Calculated properties

## tetragonal FePtPd6 (P4/mmm, No. 123), in the FePtNi6 lattice
GGA-PBE results
density of states within about 0.2 eV of the Fermi energy: 0.945 states/eV per atom
spin polarization ratio near the Fermi energy: -5.33 %
maximum local spin moment: 2.840 Bohr magnetons

## tetragonal TiCo2Al (P4/mmm, No. 123)
GGA-PBE results
density of states within about 0.2 eV of the Fermi energy: 0.536 states/eV per atom
mean Fermi speed: 2.961 10⁵ m/s
spin polarization ratio near the Fermi energy: 42.03 %
maximum local spin moment: 0.537 Bohr magnetons
lab value: TiCo2Al (Fm-3m): ordered moment 0.35 μB (for Co)

## hexagonal Na2SrSnO4 (P-6m2, No. 187), uniaxial strain ∥ [0001]: +0.8%
GW (G0W0 from PBE) results
calculated lowest direct bandgap: 2.668 eV

## 1T-TaSe2
optB88-vdW results
lowest zone-center optical phonon frequency (negative if imaginary): 133.4 1/cm